When the (001) surface plane of high-temperature clinoenstatite (MgSiO₃) (C2/c, monoclinic) (thickness t = 7.4 Å) is calculated with revPBE (remark: doubtful: it includes the strain energy of another functional's geometry), the E_surf is 1.3 J m-2.

We ran GGA-PBEsol on the (112̄0) surface plane of WC-type NbN (P6̄m2, hexagonal) (thickness t = 7.4 Å) and found that its E_surf is 3.2 J m-2.

We ran PET-OMat-S (machine-learned potential) on the (110) surface of rock-salt LiCl (Fm-3m) (3.6 Å film) and found that its E_surf is 0.2 J m-2.

When the (010) surface of CdZnSe2 (Cm) (6.2 Å film) is calculated with PET-OMAD-S+D3(BJ) (machine-learned potential), the E_surf is 0.6 J m-2.

When the (111) surface of bcc Fe (Im-3m) (9.8 Å film) is calculated with EAM (force field), the E_surf is 2.0 J m-2. In the lab, Fe (Im-3m) shows a mean surface energy of 1.95 J/m² (in ultra high vacuum or helium).

When the (112̄0) surface plane of SrAgCuSi (R3m, rhombohedral) (thickness t = 4.2 Å) is calculated with GGA-PBEsol (remark: doubtful: it includes the strain energy of another functional's geometry), the E_surf is 1.1 J m-2.

When the (100) surface of YAg2 (I4/mmm) (3.6 Å film) is calculated with PW91 (remark: doubtful: it includes the strain energy of another functional's geometry), the E_surf is 1.2 J m-2.

We ran MACE-MPA-0 (machine-learned potential) on the (010) surface plane of ZrTiNbN₃ (Imm2, orthorhombic) (thickness t = 6.6 Å) and found that its E_surf is 1.3 J m-2.

When the (111) surface plane of L12 CoPd₃ (thickness t = 4.5 Å) is calculated with EAM (force field), the E_surf is 1.6 J m-2.

When the (110) surface plane of B2 AgSc (Pm3̄m, cubic) (thickness t = 7.2 Å) is calculated with GGA-PBEsol, the E_surf is 1.3 J m-2.

When the (101) surface of Zr2Si (I4/mcm) (8.2 Å film) is calculated with LDA (remark: doubtful: it includes the strain energy of another functional's geometry), the E_surf is 2.3 J m-2.

When the (112̄0) surface plane of PdNi (R3̄m, rhombohedral) (thickness t = 8.0 Å) is calculated with GGA-PBEsol, the E_surf is 2.1 J m-2.

We ran GGA-PBEsol on the (101̄0) surface plane of KSnAs (P6₃mc, hexagonal) (thickness t = 7.1 Å) and found that its E_surf is 0.6 J m-2.

When the (101̄1) surface plane of hcp Rh (thickness t = 12.3 Å) is calculated with GGA-PBEsol, the E_surf is 2.5 J m-2.

When the (010) surface plane of Sc₂Nb₂AuAg (Cm, monoclinic) (thickness t = 4.5 Å) is calculated with PET-OMat-S (machine-learned potential), the E_surf is 1.5 J m-2.

When the (100) surface plane of InAl₂As₃ (I4̄m2, tetragonal) (thickness t = 4.1 Å) is calculated with SCAN (remark: doubtful: it includes the strain energy of another functional's geometry), the E_surf is 0.6 J m-2.

When the (001) surface plane of MoTe₂ (Pa3̄, cubic) (thickness t = 10.1 Å) is calculated with PET-OMat-S (machine-learned potential) (remark: doubtful: the cells may differ in a second way, such as a distortion that only some of them made, so their differences needn't come from the stated change), the E_surf is 0.1 J m-2.

We ran GGA-PBEsol on the (110) surface plane of NbNO (I4₁md, tetragonal) (thickness t = 8.4 Å) (remark: doubtful: it includes the strain energy of another functional's geometry) and found that its E_surf is 1.4 J m-2.

When the (100) surface plane of PdNiGeSi (Pmn2₁, orthorhombic) (thickness t = 6.8 Å) is calculated with AM05 (remark: doubtful: it includes the strain energy of another functional's geometry), the E_surf is 1.6 J m-2.

We ran r²SCAN on the (0001) surface plane of Cu₃Sn (P6₃/mmc, hexagonal) (thickness t = 6.4 Å) and found that its E_surf is 1.1 J m-2.

When the (110) surface plane of ordered Sn₀.₅Si₀.₅O₂ (I4₁/amd, tetragonal) (thickness t = 4.6 Å) is calculated with GGA-PBE, the E_surf is 0.9 J m-2.

When the (112̄0) surface plane of PdFe (R3̄m, rhombohedral) (thickness t = 9.5 Å) is calculated with SevenNet-0 (machine-learned potential), the E_surf is 1.9 J m-2.

We ran GGA-PBE on the (001) surface plane of Mo (Im3̄m, cubic) (thickness t = 4.7 Å) and found that its E_surf is 3.4 J m-2. As measured, Mo (Im-3m) has a mean surface energy of 3 J/m².

When the (112̄0) surface plane of WSiC₂ (P3m1, trigonal) (thickness t = 9.3 Å) is calculated with GGA-PBEsol (remark: doubtful: it includes the strain energy of another functional's geometry), the E_surf is 2.2 J m-2.

We ran PET-OMat-S (machine-learned potential) on the (100) surface plane of BaAl₄ (I4/mmm, tetragonal) (thickness t = 4.5 Å) and found that its E_surf is 0.7 J m-2.

We ran r²SCAN on the (100) surface plane of CoCu₂ (C2/m, monoclinic) (thickness t = 12.2 Å) (remark: doubtful: it includes the strain energy of another functional's geometry) and found that its E_surf is 2.0 J m-2.

When the (112̄0) surface plane of NiCu₂Al (P3m1, trigonal) (thickness t = 6.7 Å) is calculated with EAM (force field), the E_surf is 1.6 J m-2.

We ran PET-OMat-S (machine-learned potential) on the (110) surface plane of Ba₂ZnMoO₆ (Fm3̄m, cubic) (thickness t = 11.6 Å) and found that its E_surf is 0.7 J m-2.

We ran PET-OMAD-S (machine-learned potential) on the (112̄0) surface plane of B₂NP (R3m, rhombohedral) (thickness t = 5.8 Å) and found that its E_surf is 0.4 J m-2.

When the (100) surface plane of Co₂NiSi₆ (Immm, orthorhombic) (thickness t = 3.8 Å) is calculated with MACE-MPA-0 (machine-learned potential), the E_surf is 1.5 J m-2.

When the (111) surface plane of L12 NdPt₃ (thickness t = 4.7 Å) is calculated with LDA (remark: doubtful: it includes the strain energy of another functional's geometry), the E_surf is 1.6 J m-2.

We ran GGA-PBEsol on the (112̄0) surface plane of ScTaC₂ (R3̄m, rhombohedral) (thickness t = 6.3 Å) and found that its E_surf is 3.3 J m-2.